Simulation summary

[DFT-PBEsol] Na₄Ba₂SrCaBi₄ (C2/m, #12): V/N = 32.9 Å³ per atom
[DFT-PBEsol] SnGe₁₂Pb₃ (Pm, #6): V/N = 26.6 Å³ per atom
[MS2] NaCaP (F4̄3m, #216): V/N = 25.6 Å³ per atom
[DFT-PBEsol] Sr₃ZnTaNbO₉ (P3m1, #156): V/N = 12.9 Å³ per atom
[DFT-r2SCAN] Co2AuSn (P4/mmm) (remark: doubtful: it relaxed to a cell whose proportions differ from the given one's by over 8%): V/N = 15.1 Å³ per atom
[DFT-HSE06] W₆Mo₃Cr₃C₇N₅ (P1, #1), biaxially strained by +0.5% in the (001) plane: V/N = 9.6 Å³ per atom
[DFT-PBEsol] Na₂LiSbS₄ (I4̄, #82), I4̄ site ordering, fraction of unlike pairs = 33%: V/N = 22.4 Å³ per atom
[rVV10] C16H6S6 (C2/c), at 2 GPa: V/N = 11.5 Å³ per atom; vs lab value: C16H6S6 (C2/c) at ambient pressure: volume = 12.73 Å³/atom (160 K, diffraction)
[PET-OMAD-S (machine-learned potential)] La₃In₄Ge₂ (C2/m, #12), biaxially strained by +3% in the (001) plane: V/N = 28.4 Å³ per atom
[MACE-MPA-0 (machine-learned potential)] In₅AlP₅Sb (Pmm2, #25), [100] axis strained uniaxially by +1%: V/N = 27.0 Å³ per atom
[DFT-r2SCAN] BaSrZn6In (P-3m1), P-3m1 order with 0% unlike pairs: V/N = 22.0 Å³ per atom
[SevenNet-0 (machine-learned potential)] Cd₃HgZn₄Se₈ (R3m, #160), under 3 GPa: V/N = 25.4 Å³ per atom
[DFT-r2SCAN] Sb₂S₂Se (Immm, #71): V/N = 27.1 Å³ per atom
[PET-OMat-S (machine-learned potential)] Mn₂P (P6₃/mmc, #194): V/N = 11.8 Å³ per atom; vs lab value: Mn2P (P-62m): volume = 12.26 Å³/atom (diffraction)
[PET-MAD-S 1.6 (machine-learned potential)] Ca₄ZnTe₄S (Immm, #71): V/N = 29.2 Å³ per atom
[PET-OMat-S (machine-learned potential)] Sr3Al (P4/mmm): V/N = 42.5 Å³ per atom
[PET-OMat-S (machine-learned potential)] Sn4Ge2Se3Te3 (P2/m), at 4 GPa: V/N = 26.3 Å³ per atom
[DFT-r2SCAN] WTi₂Si₂C₅ (R3m, #160), under 5 GPa: V/N = 11.7 Å³ per atom
[SOGGA] mitrofanovite Pt₃Te₄ (R3̄m, #166), under 0.5 GPa: V/N = 22.5 Å³ per atom; vs lab value: Pt3Te4 (R-3m) at ambient pressure: volume = 23.21 Å³/atom (diffraction)
[PET-OMAD-S (machine-learned potential)] scheelite SrWO₄ (I4₁/a, #88), biaxially strained by -1.2% in the (110) plane: V/N = 14.2 Å³ per atom
[DFT-PBEsol] LuRbO₂ (R3̄m, #166): V/N = 18.3 Å³ per atom; vs lab value: volume = 15.98 Å³/atom (diffraction)
[DFT-PBEsol] IrRuZnGa (F-43m), +2% biaxial strain in the (110) plane: V/N = 13.7 Å³ per atom
[DFT-HSE06] LiTlO (Pmmn, #59): V/N = 17.2 Å³ per atom
[DFT-r2SCAN] As3N5 (C2/c), at 10 GPa (remark: doubtful: the cell's symmetry or starting geometry may have kept it from a lower structure): V/N = 12.4 Å³ per atom
[DFT-r2SCAN] Ta₂V₃W (R3̄m, #166), biaxially strained by +1% in the (112̄0) plane: V/N = 15.6 Å³ per atom
[HSE06+D3] C₂N₄O₄S₃ (C2/c, #15), under 1.5 GPa: V/N = 14.1 Å³ per atom; vs lab value: C2N4O4S3 (C2/c) at ambient pressure: volume = 15.61 Å³/atom (293 K, diffraction)
[PET-MAD-S 1.6 (machine-learned potential)] Sn₃SeTe₂ (I4/mmm, #139), [001] axis strained uniaxially by +0.5%: V/N = 31.0 Å³ per atom
[PET-OMAD-S (machine-learned potential)] CdHg₃Te₄ (Pmn2₁, #31), biaxially strained by -0.75% in the (001) plane: V/N = 34.2 Å³ per atom
[rev-vdW-DF2] Pb5SiO8 (P-1): V/N = 15.8 Å³ per atom
[DFT-PBEsol] TiCo₆Ge₆ (P6/mmm, #191), [112̄0] axis strained uniaxially by -1%: V/N = 12.4 Å³ per atom
[DFT-PBEsol] La5Nb2O12 (C2/m), +2.25% uniaxial strain along [100]: V/N = 15.4 Å³ per atom
[DFT-PBEsol] Mo4GaGeC2 (P-6m2), -3% uniaxial strain along [0001]: V/N = 13.0 Å³ per atom